Calculated properties

## orthorhombic Hf2ZrGe (space group Cmcm, #63)
r2SCAN results
shear modulus G: 67.6 GPa
E-modulus: 172 GPa
Poisson's ratio (μ): 0.27
ρ: 10.4 g cm⁻³
K: 124 GPa
universal elastic anisotropy index: 0.19

## trigonal Zr2Ni6Al (space group P-3m1, #164)
r2SCAN results
shear modulus G: 45.4 GPa
E-modulus: 126 GPa
Poisson's ratio (μ): 0.38
ρ: 7.79 g cm⁻³
K: 178 GPa
universal elastic anisotropy index: 4.6

## Ni3FeS4 (space group P-43m)
r2SCAN results
shear modulus G: 26.0 GPa
E-modulus: 67.3 GPa
Poisson's ratio (μ): 0.29
ρ: 4.39 g cm⁻³
K: 54.1 GPa
universal elastic anisotropy index: 0.66

## orthorhombic Sr7Ag2Au2 (space group Imm2, #44)
r2SCAN results
shear modulus G: 10.1 GPa
E-modulus: 26.7 GPa
Poisson's ratio (μ): 0.32
ρ: 5.10 g cm⁻³
K: 24.1 GPa
universal elastic anisotropy index: 0.65

## tetragonal Hf2Si (space group I4/mcm, #140)
r2SCAN results
shear modulus G: 109 GPa
E-modulus: 263 GPa
Poisson's ratio (μ): 0.20
ρ: 11.5 g cm⁻³
K: 148 GPa
universal elastic anisotropy index: 0.09
experiment: density 11.7 g/cm³ (C16, X-ray density)

## rhombohedral Mn2Rh4GaGe (space group R-3m, #166)
r2SCAN results
shear modulus G: 97.6 GPa
E-modulus: 253 GPa
Poisson's ratio (μ): 0.29
ρ: 10.1 g cm⁻³
K: 205 GPa
universal elastic anisotropy index: 0.11

## otavite (CdCO3) (space group R-3c, #167)
r2SCAN results
shear modulus G: 36.0 GPa
E-modulus: 97.0 GPa
Poisson's ratio (μ): 0.35
ρ: 4.98 g cm⁻³
K: 99.8 GPa
universal elastic anisotropy index: 1.1
experiment: density 5.024 g/cm³ (otavite, X-ray cell), bulk modulus 97 GPa (calcite structure, powder, 300 K, high-pressure energy-dispersive XRD)

## orthorhombic Ca3Pd3Sn (space group Cmcm, #63)
r2SCAN results
shear modulus G: 19.3 GPa
E-modulus: 52.2 GPa
Poisson's ratio (μ): 0.36
ρ: 5.69 g cm⁻³
K: 59.4 GPa
universal elastic anisotropy index: 0.42

## monoclinic Mg8NiZn2 (space group C2/m, #12)
r2SCAN results
shear modulus G: 28.3 GPa
E-modulus: 71.6 GPa
Poisson's ratio (μ): 0.26
ρ: 3.04 g cm⁻³
K: 50.1 GPa
universal elastic anisotropy index: 0.76

## cubic Y4Rh7Ge6 (space group Im-3m, #229)
r2SCAN results
shear modulus G: 83.5 GPa
E-modulus: 210 GPa
Poisson's ratio (μ): 0.26
ρ: 8.60 g cm⁻³
K: 144 GPa
universal elastic anisotropy index: 0.09

## orthorhombic YMnInSe3 (space group Cmcm, #63)
r2SCAN+rVV10 results
shear modulus G: 11.9 GPa
E-modulus: 31.7 GPa
Poisson's ratio (μ): 0.33
ρ: 5.18 g cm⁻³
K: 29.0 GPa
universal elastic anisotropy index: 14

## orthorhombic LaNiGe2 (space group Cmcm, #63)
r2SCAN results
shear modulus G: 56.0 GPa
E-modulus: 142 GPa
Poisson's ratio (μ): 0.27
ρ: 7.36 g cm⁻³
K: 100 GPa
universal elastic anisotropy index: 0.15

## Pr2Be2GeO7 (space group P-421m)
r2SCAN results
shear modulus G: 81.6 GPa
E-modulus: 209 GPa
Poisson's ratio (μ): 0.28
ρ: 5.62 g cm⁻³
K: 156 GPa
universal elastic anisotropy index: 0.02

## triclinic Ta2NbMn9 (space group P1, #1)
r2SCAN results
shear modulus G: 96.6 GPa
E-modulus: 219 GPa
Poisson's ratio (μ): 0.14
ρ: 9.34 g cm⁻³
K: 100 GPa
universal elastic anisotropy index: 0.07

## monoclinic BaCuSbSe3 (space group P21/m, #11)
r2SCAN+rVV10 results
shear modulus G: 25.7 GPa
E-modulus: 65.2 GPa
Poisson's ratio (μ): 0.27
ρ: 5.76 g cm⁻³
K: 46.0 GPa
universal elastic anisotropy index: 0.64

## L12 NbRu3 (space group Pm-3m)
r2SCAN results
shear modulus G: 134 GPa
E-modulus: 349 GPa
Poisson's ratio (μ): 0.30
ρ: 11.3 g cm⁻³
K: 288 GPa
universal elastic anisotropy index: 0.66